Computed values

compound & space group & system & method & remark & result & lab value \\
\hline
BaZn & R-3m & - & PBEsol & - & calculated band gap 0.00 eV & - \\
lanthanum zirconium cobalt germanide (LaZrCo₂Ge₂) & P3̄m1 & - & RPA@r²SCAN & - & ΔE_f -0.63 eV per atom & - \\
r-BS & R3̄m & - & r²SCAN+D4 & - & ΔE_f -0.53 eV per atom & - \\
VNb₄ intermetallic & C2/m & - & PET-OMat-S (machine-learned potential) & - & ΔE_f 0.05 eV per atom & - \\
tin molybdenum telluride (SnMoTe₄) & Pmmn & - & r²SCAN+rVV10 & - & density of states N(E) averaged over approximately E_F ± 0.4 eV 0.545 states/eV per atom & - \\
CsBeAs & P63/mmc & - & PBEsol & - & ΔE_f -0.33 eV per atom & - \\
GaNbO4 & C2/m & +4.5% biaxial strain in the (010) plane & HSE06 & - & calculated E_g (direct) 5.653 eV; total energy per atom referenced to zero strain 39.36 meV atom⁻¹; mean in-plane stress (negative in compression) 9.624 GPa & - \\
Be2ZnCdTe4 & Pm & - & r2SCAN & - & softest optical mode frequency at q = 0 (negative if unstable) 42.79 1/cm; mean high-frequency relative permittivity 7.361; orientationally averaged refractive index in the long-wavelength limit 2.713 & - \\
LaNiGe & P4/nmm & on the lattice of LaRuGe & PBEsol & - & ρλ along the c-axis 29.51 10⁻¹⁶ Ω m² & - \\
zirconium gold phosphide (Zr₆AuP₂) & P6̄2m & - & PET-OMat-S (machine-learned potential) & - & V/N 19.7 Å³/atom & - \\
Hf₂Ti₂N₄SO & Amm2 & - & HISS+SOC & doubtful: the cell and its end members may not have kept one structure & formation energy referenced to the I4mm phases of HfTiN₂O and HfTiN₂S 73.99 meV atom⁻¹ & - \\
barium nickel oxide (BaNiO₃) & P6₃mc & - & PBEsol & - & V/N 13.0 Å³/atom & volume = 13.20 Å³/atom (diffraction) \\
TiRuNiZn intermetallic & Pmmm & - & optPBE-vdW & - & softest optical mode frequency at q = 0 (negative if unstable) 137.7 1/cm & - \\
NbRu3Al2 & Cmmm & - & r2SCAN & - & density ρ 8.811 g/cc; nearest-neighbor distance averaged over all atoms 2.617 Å; lattice constant a 4.305 Å; lattice constant b 12.78 Å; unit-cell edge length c 3.083 Å; mean Nb-site bond distance (CN = 8) 2.649 Å & - \\
ZrNbAl4 & F-43m & - & optB86b-vdW & - & bulk modulus K 130 GPa & - \\
ZnCdP4 & Pc & - & PBEsol & without LO-TO splitting & highest Γ-point phonon frequency 464 1/cm & - \\